DFT results

1. GaCuPdLa (space group R3m, #160): HSE06 hybrid DFT (remark: without LO-TO splitting) maximum zone-center phonon frequency (no LO-TO splitting) 194 cm⁻¹
2. CuIr8 (space group I4/mmm, #139): GFN1-xTB (tight binding) C44 59.12 GPa, Poisson's ratio (Voigt–Reuss–Hill average) 0.331, polycrystalline longitudinal sound velocity 3.628 km/s, vt (polycrystal) 1.823 km/s, Debye temperature from elastic wave velocities 245.3 K
3. Sn4PdNiFe2Ta4 (space group I-4, #82): HSE06 hybrid DFT CBM effective mass 0.74 m0
4. NbAs2 (space group C2/m, #12), -1.2% (001) biaxial strain: BEEF-vdW atomic volume 18 Å3/atom; vs expt.: unstrained NbAs2 (C2/m): volume 18.01 Å³/atom (295 K, diffraction)